First-principles data

compound  space group  case  lab value  method  remark  result
PbI<sub>2</sub>  -  two-dimensional (2D) nanosheet  -  r2SCAN+D3(BJ)  -  lattice constant a 4.581 Å; mean distance to the nearest neighbour 3.246 Å; height between the outermost atoms 3.765 Å
ordered Cd<sub>0.5</sub>Zn<sub>0.5</sub>S<sub>0.75</sub>Te<sub>0.25</sub>  Pmm2, #25  -  -  DFT-PBE  -  lattice constant a 4.117 Å; lattice constant b 4.165 Å; lattice constant c 11.77 Å; density 4.768 g/cm³; mean distance to the nearest neighbour 2.476 Å; mean distance from Cd to its 4 nearest neighbours 2.628 Å
MgZnCd2Te4  P-4m2  1 + 1 superlattice  -  DFT-PBE  -  computed band gap 1.21 eV
MgScAu6  P-6m2  1 + 1 superlattice  -  DFT-r2SCAN  -  volume 17.7 Å³/atom
GaPO4  I-4  -  GaPO4 (P3121): band gap = 7.1 eV  DFT-PBE  -  computed band gap 4.88 eV
HfCl4  P2/c  -  -  vdW-DF-cx  doubtful  hole mass (harmonic mean over directions) 1.764 m_e
ordered GaAl<sub>0.5</sub>In<sub>0.5</sub>NAs  P3m1, #156  2 + 2 superlattice  -  DFT-PBEsol  -  density 5.419 g/cm³; mean distance to the nearest neighbour 2.149 Å; lattice constant a 3.596 Å; lattice constant c 25.12 Å; mean distance from Al to its nearest neighbour 1.887 Å; mean distance from In to its nearest neighbour 2.157 Å
ordered SnS<sub>0.5</sub>Se<sub>0.5</sub>  P4/mmm, #123  -  -  DFT-PBE  -  computed band gap 0.00 eV
CoCl2  -  sheet, two layers, parallel, Cl over Co  -  DFT (LDA)  -  work function 6.23 eV
ZrTiMo2N4  Pmm2  1 + 1 superlattice  -  DFT-r2SCAN  -  computed band gap 0.00 eV
ThAg2  P6/mmm  -  -  PET-OMat-S (machine-learned potential)  -  elastic constant C44 26.53 GPa; Poisson's ratio (Hill average) 0.337; longitudinal speed of sound in a polycrystal 3.372 km/s; transverse speed of sound in a polycrystal 1.674 km/s; elastic Debye temperature 196.0 K
Au<sub>2</sub>InLiB<sub>4</sub>C<sub>4</sub>  P-3m1, #164  2 + 2 superlattice  -  rVV10  -  formation energy 0.19 eV/atom
Ru<sub>2</sub>CoMnO<sub>6</sub>  R3, #146  1 + 1 superlattice  -  PET-OMat-S (machine-learned potential)  not the ground state  shear modulus (Hill average) 57.17 GPa; Young's modulus (Hill average) 155.4 GPa; highest zone-centre vibration of the computed cell 553.0 cm⁻¹
PbSnSSe  Pmm2  -  -  MACE-MPA-0 (machine-learned potential)  -  formation energy -0.49 eV/atom
AuCsO  Cmcm, #63  -  -  DFT-PBEsol  -  mean electron effective mass 1.03 m_e
AlGaP2O8  C2  2 + 2 superlattice  -  DFT-PBE  -  mean electron effective mass 0.69 m_e
GaCBr  -  two-dimensional (2D) nanosheet, two layers, parallel, Br over Br  -  PBE+D3(BJ)+SOC  doubtful  density of states within about 0.2 eV of the Fermi level 0.135 states/eV per atom
NiV<sub>6</sub>Si  P-4m2, #115  2 + 2 superlattice  -  DFT-PBEsol  -  density of states within about 0.4 eV of the Fermi level 1.189 states/eV per atom
CsCl-type FeCr  -  1 + 1 superlattice  -  DFT-PBEsol  -  density of states within about 0.4 eV of the Fermi level 1.548 states/eV per atom; spin polarisation near the Fermi level 57.07 %; largest spin moment on one atom 1.181 μB; Drude plasma energy (mean over directions) 5.827 eV; resistivity times mean free path, ρλ (mean over directions) 4.901 10⁻¹⁶ Ω m²; shear modulus (Hill average) 55.52 GPa
WSe<sub>2</sub>  -  two-dimensional (2D) nanosheet  -  DFT-PBE  -  ionization energy 4.98 eV
ordered Ta<sub>0.5</sub>Nb<sub>0.5</sub>Se<sub>0.5</sub>S<sub>0.5</sub>Te  P3m1, #156  2 + 2 superlattice  -  r2SCAN+D3(BJ)  doubtful: the average over energy may be far from the value at the Fermi level itself, and can even change the other way  density of states within about 0.4 eV of the Fermi level 0.695 states/eV per atom
CoO<sub>2</sub>  -  two-dimensional (2D) nanosheet, two layers, turned 180°, O over O  -  r2SCAN+rVV10  -  work function 8.11 eV
Cd2Pb2SSeTe2  Pm  1 + 1 superlattice  -  DFT-PBE  -  formation energy -0.39 eV/atom
Sb<sub>2</sub>Se<sub>2</sub>Te  -  two-dimensional (2D) nanosheet  -  DFT-HSE06  -  ionization energy 5.79 eV